Crystal, Space group, Theory, Remark, Result, experimental value
WAlS4, Cmmm, r²SCAN, -, ρ_calc 4.926 g/cc; ⟨d_NN⟩ 2.352 Å; a 7.914 Å; length of lattice vector b 8.429 Å; cell parameter along the c axis 3.427 Å; average S-site bond length (3 nearest neighbors) 2.393 Å, -
Zn₂As₃Br, #15, r²SCAN, -, ρ_calc 5.319 g/cc; ⟨d_NN⟩ 2.459 Å; a 7.821 Å; length of lattice vector b 9.150 Å; cell parameter along the c axis 7.717 Å; interaxial angle β in the conventional cell 100.1 °, -
PbSnSeTe, R3m, PBEsol, -, ρ_calc 7.442 g/cc; ⟨d_NN⟩ 3.047 Å; a 4.380 Å; cell parameter along the c axis 21.45 Å; average Sn-site bond length (6 nearest neighbors) 3.064 Å, -
ε-InSe, P-6m2, r2SCAN+D3(BJ), -, ρ_calc 5.443 g/cc; ⟨d_NN⟩ 2.643 Å; a 4.023 Å; cell parameter along the c axis 16.87 Å; minimum nearest-neighbour distance for In 2.643 Å, "a = 4.005, c = 16.64 Å (X-ray diffraction); InSe (phase not stated): density = 5.55 g/cm³"
ScRhNiCu, F-43m, r²SCAN, -, ρ_calc 8.146 g/cc; ⟨d_NN⟩ 2.615 Å; a 6.039 Å; average Cu-site bond length (8 nearest neighbors) 2.615 Å, -
Nowotny–Juza LiCdP, -, r²SCAN, -, ρ_calc 4.416 g/cc; ⟨d_NN⟩ 2.638 Å; a 6.092 Å; average Cd-site bond length (4 nearest neighbors) 2.638 Å, a = 6.1 Å (MgAgAs type)
LaPd, #63, r²SCAN, -, ρ_calc 7.946 g/cc; ⟨d_NN⟩ 3.057 Å; a 3.981 Å; length of lattice vector b 11.10 Å; cell parameter along the c axis 4.640 Å; average La-site bond length (7 nearest neighbors) 3.118 Å, "a = 3.947, b = 11.036, c = 4.663 Å (Guinier powder diffraction, on the paper's own axes)"
BaSr₅SPo₃Te₂, #8, HSE06, -, ρ_calc 5.438 g/cc; ⟨d_NN⟩ 3.284 Å; a 20.74 Å; length of lattice vector b 4.736 Å; cell parameter along the c axis 9.521 Å; interaxial angle β in the conventional cell 103.4 °, -
SrSnSSe, #123, r²SCAN, -, ρ_calc 4.749 g/cc; ⟨d_NN⟩ 3.004 Å; a 4.298 Å; cell parameter along the c axis 6.007 Å; average Sn-site bond length (6 nearest neighbors) 3.027 Å, -
Ga2AlNAs2, P3m1, r²SCAN, -, ρ_calc 4.848 g/cc; ⟨d_NN⟩ 2.204 Å; a 3.756 Å; cell parameter along the c axis 9.261 Å; average Ga-site bond length (first coordination sphere) 2.158 Å, -
Sr2Pd, I4/mcm, r²SCAN, -, ρ_calc 4.635 g/cc; ⟨d_NN⟩ 3.261 Å; a 7.515 Å; cell parameter along the c axis 7.146 Å; average Pd-site bond length (10 nearest neighbors) 3.323 Å, -
ZrRuRh₂B, #123, r²SCAN, -, ρ_calc 9.815 g/cc; ⟨d_NN⟩ 2.219 Å; a 4.090 Å; cell parameter along the c axis 4.136 Å; average Zr-site bond length (12 nearest neighbors) 2.903 Å, -
SnNiSb, F-43m, r²SCAN, -, ρ_calc 7.919 g/cc; ⟨d_NN⟩ 2.731 Å; a 6.307 Å; average Sn-site bond length (4 nearest neighbors) 2.731 Å, -
Al₃B₂NAs₄, #160, r²SCAN, -, ρ_calc 4.201 g/cc; ⟨d_NN⟩ 2.084 Å; a 3.567 Å; cell parameter along the c axis 44.80 Å; average Al-site bond length (first coordination sphere) 2.209 Å, -
WAlSeS₃, #38, r²SCAN, -, ρ_calc 5.376 g/cc; ⟨d_NN⟩ 2.340 Å; a 3.470 Å; length of lattice vector b 8.293 Å; cell parameter along the c axis 8.285 Å; mean nearest-neighbour (NN) distance of sulfur for a coordination number of 3 2.419 Å, -
Sn₂TeSe₂S₄, #5, r2SCAN+D3(BJ), -, ρ_calc 4.830 g/cc; ⟨d_NN⟩ 2.612 Å; a 6.515 Å; length of lattice vector b 11.27 Å; cell parameter along the c axis 6.099 Å; interaxial angle β in the conventional cell 90.07 °, -
GaAlPN, #25, r²SCAN, -, ρ_calc 3.889 g/cc; ⟨d_NN⟩ 2.066 Å; a 3.487 Å; length of lattice vector b 3.536 Å; cell parameter along the c axis 4.906 Å; average N-site bond length (4 nearest neighbors) 2.016 Å, -
AgCuSc₂Se₄, #121, r²SCAN, -, ρ_calc 4.650 g/cc; ⟨d_NN⟩ 2.496 Å; a 6.011 Å; cell parameter along the c axis 11.41 Å; average Sc-site bond length (4 nearest neighbors) 2.577 Å, -
Cs₃TaS₄, #217, r²SCAN, -, ρ_calc 3.892 g/cc; ⟨d_NN⟩ 2.723 Å; a 8.453 Å; average Cs-site bond length (4 nearest neighbors) 3.454 Å, -
Ta₁₀ZrV, #12, PBEsol, -, ρ_calc 15.38 g/cc; ⟨d_NN⟩ 2.814 Å; a 9.277 Å; length of lattice vector b 6.547 Å; cell parameter along the c axis 7.340 Å; interaxial angle β in the conventional cell 109.0 °, -
WNb₂VC₄, #25, r²SCAN, -, ρ_calc 9.065 g/cc; ⟨d_NN⟩ 2.180 Å; a 2.972 Å; length of lattice vector b 5.611 Å; cell parameter along the c axis 5.149 Å; average Nb-site bond length (6 nearest neighbors) 2.253 Å, -
BaAgSeF, P4/nmm, HSE06, -, ρ_calc 6.311 g/cc; ⟨d_NN⟩ 2.712 Å; a 4.359 Å; cell parameter along the c axis 9.504 Å; average Ag-site bond length (4 nearest neighbors) 2.773 Å, -
BaSrLaRuO₆, #146, HSE06, not the ground state, ρ_calc 6.164 g/cc; ⟨d_NN⟩ 2.126 Å; a 6.042 Å; cell parameter along the c axis 14.34 Å; mean nearest-neighbour (NN) distance of barium for a coordination number of 9 2.891 Å; mean nearest-neighbour (NN) distance of strontium for a coordination number of 9 2.851 Å, -
AlSnGe₂C₃N, #6, HSE06, -, ρ_calc 5.627 g/cc; ⟨d_NN⟩ 1.975 Å; a 5.361 Å; length of lattice vector b 3.277 Å; cell parameter along the c axis 5.728 Å; interaxial angle β in the conventional cell 90.08 °, -